[r2SCAN+U+rVV10] Na6Mn3Cl14 (space group #143): volume per atom = 24.8 Å³/atom
[r2SCAN] Sr7Ca2Al3O12F3 (space group P1): volume per atom = 13.7 Å³/atom
[r2SCAN] Sc6IrSb2 (space group #189): volume per atom = 22.4 Å³/atom
[r2SCAN] ScMg4Zr (space group Pmmm): volume per atom = 22.8 Å³/atom
[r2SCAN] FeRh2Pt (space group I-4m2): volume per atom = 13.9 Å³/atom
[r2SCAN+rVV10] TlZnInCl4 (space group #11): volume per atom = 27.6 Å³/atom
[r2SCAN] Mg2NiCu4Zn (space group P4/mmm): volume per atom = 13.0 Å³/atom
[r2SCAN] NiIr4In5 (space group #123): volume per atom = 16.4 Å³/atom
[r2SCAN] Ni12GeB5 (space group Immm): volume per atom = 9.2 Å³/atom
[r2SCAN] Sr6In3Al (space group #11): volume per atom = 35.7 Å³/atom
[r2SCAN] Zr6Ga2B (space group #189): volume per atom = 19.4 Å³/atom
[r2SCAN+rVV10] C26H22N4O10Zn2 (space group #2): volume per atom = 9.6 Å³/atom
[r2SCAN] PdAuZn (space group #107): volume per atom = 15.2 Å³/atom
[r2SCAN] V6RhAu (space group Pm-3): volume per atom = 13.9 Å³/atom
[r2SCAN] BaCaAu4 (space group #191): volume per atom = 25.4 Å³/atom
[r2SCAN] V2Pd9Zn (space group #123): volume per atom = 14.5 Å³/atom
[r2SCAN] ScAuSi (space group P-6m2): volume per atom = 17.7 Å³/atom [lab value: volume = 17.42 Å³/atom (diffraction)]
[r2SCAN+rVV10] La6PtSe5 (space group C2/m): volume per atom = 28.2 Å³/atom
[r2SCAN+rVV10] calcium selenogallate (CaGa2Se4) (space group #66): volume per atom = 24.9 Å³/atom [lab value: CaGa2Se4 (Fddd): volume = 25.00 Å³/atom (diffraction)]
[r2SCAN] CaPt2Ga5 (space group #71): volume per atom = 18.2 Å³/atom
[r2SCAN] BaSO4-type sodium tetrahydroborate: volume per atom = 8.9 Å³/atom
[r2SCAN+rVV10] C4H6F4Li2N2O11S4 (space group #2): volume per atom = 11.8 Å³/atom [lab value: volume = 12.76 Å³/atom (223 K, diffraction)]
[r2SCAN+rVV10] K3Sm3ThSe8 (space group #166): volume per atom = 31.8 Å³/atom
[r2SCAN] YAg2IO6 (space group #148): volume per atom = 13.0 Å³/atom